Computed values

In experiments on unstrained BAs (zincblende, F-43m), the band gap is 1.82 eV. At the HLE17 level, cubic BAs (space group F-43m) (+1% biaxial strain in the (110) plane) shows a calculated VBM–CBM gap of 1.89 eV. According to DFT-r2SCAN, ScHfTi₂N₄ (space group P2/m, No. 10) has an electron-phonon resistivity at 300 K of 21.0 uOhm cm. At the DFT-PBEsol level, TiPtAu2 (space group P4/mmm) shows a formation energy per atom of -0.31 eV per atom. At the r2SCAN+rVV10 level, BaAuSn₃ (space group I4mm, No. 107) shows a density of electronic states g(E) within roughly 0.2 eV on either side of the Fermi level of 0.232 states/eV per atom. At the DFT (LDA) level, CaO₃ (space group Aea2, No. 41) shows a formation energy per atom of -1.85 eV per atom. When Rh (fcc, Fm-3m) at ambient pressure is measured, the resistivity is 4.33 μΩ cm (273.15 K, ideal resistivity, impurity part subtracted). At the DFT-PBEsol level, hcp Rh (space group P63/mmc) (at 8 GPa) shows an electron-phonon resistivity at 300 K of 7.0 uOhm cm. At the PET-MAD-S 1.6+D3(BJ) (machine-learned potential) level, MgCdSi₂As₄ (space group I4̄, No. 82) shows a volume per atom of 23.3 Å³ per atom. According to r2SCAN+rVV10, ZrV₂S₅Se (space group Cm, No. 8) (remark: without LO-TO splitting) has a highest-frequency Γ mode without LO–TO splitting of 386 cm⁻¹. According to DFT-r2SCAN, LuRhH₆ (space group R3̄m, No. 166) has a density of 7.506 g/cm³, a mean NN distance of 1.721 angstrom, a lattice parameter a of 4.336 angstrom, a unit-cell edge length c of 11.58 angstrom and a ⟨d⟩ from the Lu site to its 12 NNs of 2.387 angstrom. At the mBEEF level, Nb2P3 (space group P-6m2) shows a density of electronic states g(E) within roughly 0.2 eV on either side of the Fermi level of 0.724 states/eV per atom. Experiment gives CaWO4 (I41/a) a volume of 13.03 Å³/atom (diffraction). At the DFT (LDA) level, scheelite calcium wolframate shows a volume per atom of 12.1 Å³ per atom. At the PET-OMat-S (machine-learned potential) level, Mo2NbRu2Cu (space group P4mm) shows a C44 of 117.0 GPa, a Poisson's ratio (Voigt–Reuss–Hill average) of 0.335, a speed of sound (longitudinal, polycrystalline) of 5.545 km/s, a vt (polycrystal) of 2.765 km/s and a Debye temperature ΘD from the average sound velocity of 375.0 K.